alpha-SnSe (space group Pnma), isolated sheet, 1L nanosheet; LDA; electron affinity χ: 3.67 eV; vs observed: SnSe (orthorhombic (GeS-type, Pnma)): electron affinity 4.03 eV ((100) face, photoemission plus optical absorption)
body-centered tetragonal ZnO, (100)-oriented surface, d_slab = 8.4 Å; PBE; electron affinity χ: 4.52 eV; vs observed: ZnO (P63mc): electron affinity 4.2 eV (approximate value)
PbSb2Te4 (space group R-3m), sheet, 1 layer; HSE06; electron affinity χ: 4.25 eV
stishovite (SiO2) (space group P42/mnm), (100) surface, 12.6 Å film; LAK; electron affinity χ: 3.49 eV; vs observed: SiO2 (amorphous): electron affinity 0.9 eV (298 K)
Al₃As₂Sb (space group Imm2), (100)-oriented surface, d_slab = 8.3 Å; HSE06; electron affinity χ: 3.97 eV
TlBiTe2, (11-20) film, about 11 Å thick, with Sb for the outermost Bi; r2SCAN+rVV10; electron affinity χ: 4.37 eV
AlN, sheet; LDA; electron affinity χ: 2.10 eV
Ta₂O₅ (space group Cmmm), (010)-oriented surface, d_slab = 6.5 Å; revPBE; electron affinity χ: 3.46 eV; vs observed: Ta2O5 (phase not stated): electron affinity 3.3 eV